We ran r²SCAN on Hf2Zr2Al3 (P6/mmm, no. 191) (-1% biaxial strain parallel to (0001)) and found that its strain along the (0001) plane normal is 0.554 %.

We ran WC on Ge2SSe (Pmc21, no. 26) and found that its computed band-gap energy is 0.94 eV. When Ge2SSe (alloy, Pnma) is measured, the band gap is 1.38 eV (polarised absorption and photoreflectance).

We ran HSE06+D3(BJ) on HfP2O6F2 (P-3m1, no. 164) and found that its computed band-gap energy is 6.71 eV.

When ZrNbCAs (P-3m1, no. 164) (ordered P-3m1 structure with 15% unlike-atom pairs) is calculated with r²SCAN, the near-Fermi-level density of states (DOS, window half-width ≈ 0.4 eV) is 0.346 states/eV per atom.

We ran GGA-PBEsol on tetragonal silver indium diselenide (+1% biaxial strain in (110), no Poisson relaxation) and found that its energy relative to the unstrained structure is 1.938 meV per atom and its average in-plane stress (tensile positive) is 1.149 GPa.

We ran r²SCAN on Ruddlesden–Popper Sr3V2O7 (I4/mmm, no. 139) (at a pressure of 4.5 GPa) and found that its near-Fermi-level density of states (DOS, window half-width ≈ 0.4 eV) is 0.330 states/eV per atom, its near-E_F spin polarization is 88.91 % and its max. atomic spin moment m_s is 0.997 μ_B.

When CsICl6 (R-3) (-3% biaxial strain in the (0001) plane) is calculated with GGA-PBEsol, the electron band mass is 1.15 m0.

We ran GGA-PBEsol on WMo6 (C2/m, no. 12) (+0.8% biaxial strain parallel to (001)) and found that its near-Fermi-level density of states (DOS, window half-width ≈ 0.2 eV) is 0.627 states/eV per atom, its energy relative to the unstrained structure is 2.448 meV per atom and its average in-plane stress (tensile positive) is 3.439 GPa.

When TiTaW3 (Fmm2, no. 42) is calculated with MACE-MPA-0 (machine-learned potential), the bulk modulus is 246 GPa.

When Mg2MoO5 (Cmcm, no. 63) (at a pressure of 15 GPa) is calculated with GGA-PBEsol, the V/N is 10.7 Å3/atom.

When Cu2SrGeS4 (I-42m, no. 121) is calculated with WC (remark: doubtful: it includes the strain energy of another functional's geometry), the formation enthalpy is -0.81 eV per atom.

When Cu2MoI6 (R-3, no. 148) is calculated with PBEsol+DMFT, the maximum dynamically screened moment of a d shell in the paramagnetic state is 2.410 μ_B and the largest instantaneous d-shell moment m_inst is 2.814 μ_B.